At the r²SCAN level, Zn3Al2Se6 (space group #146) shows an average high-frequency dielectric constant of 5.790, a polarization-averaged long-wavelength refractive index of 2.406 and a birefringence (ne − no) of 0.029.
According to PBEsol, Ga4SiGeTe2 (space group #82) (remark: doubtful) has an average high-frequency dielectric constant of 15.65 and a polarization-averaged long-wavelength refractive index of 3.957.
According to PBEsol, Ga3BP3Sb (space group Amm2) (remark: doubtful) has an average high-frequency dielectric constant of 12.02 and a polarization-averaged long-wavelength refractive index of 3.466.
At the PBEsol level, AgInGeO4 (space group #82) (remark: doubtful) shows an average high-frequency dielectric constant of 4.417 and a polarization-averaged long-wavelength refractive index of 2.102.
At the GAM level, Cs2SnCl3Br (space group #107) (remark: doubtful) shows an average high-frequency dielectric constant of 3.285 and a polarization-averaged long-wavelength refractive index of 1.813.
According to PBEsol, Cd2MgZn3S6 (space group P1) has an average high-frequency dielectric constant of 5.808 and a polarization-averaged long-wavelength refractive index of 2.410.
At the PBEsol level, AgAlSnSe4 (space group I-4) (remark: doubtful) shows an average high-frequency dielectric constant of 8.878, a lattice thermal conductivity (κxx + κyy + κzz)/3 at room temperature of 2.127 W/mK, a κ_lat ⊥ c at room temperature of 1.986 W/mK, a c-axis κ_lat at room temperature of 2.410 W/mK, a directionally averaged lattice thermal conductivity at room temperature without isotope scattering of 2.146 W/mK and a polarization-averaged long-wavelength refractive index of 2.980.
According to PBEsol, TaRuAs (space group F-43m) (remark: doubtful) has an average high-frequency dielectric constant of 20.01 and a polarization-averaged long-wavelength refractive index of 4.473.
According to r²SCAN, tin diselenide (space group #122) has an average high-frequency dielectric constant of 6.268 and a polarization-averaged long-wavelength refractive index of 2.503. Experimentally, SnSe2 (P-3m1) has an electronic permittivity of 9.4 (along c) and a refractive index of 2.88 (at 589 nm, least principal value).
At the r2SCAN+D3(BJ) level, Sr4OSe3 (space group R-3m) (remark: doubtful: differences from other cells or methods may come from unequal k-meshes, smearings or other settings) shows an average high-frequency dielectric constant of 4.637.
At the PBEsol level, LaMoN3 (space group Pmc21) (-1.6% uniaxial strain along [010]) (remark: doubtful) shows an average high-frequency dielectric constant of 15.37 and a polarization-averaged long-wavelength refractive index of 3.920.
According to LDA, NaCuSe (space group #63) (at 8 GPa) has an average high-frequency dielectric constant of 8.090 and a polarization-averaged long-wavelength refractive index of 2.844.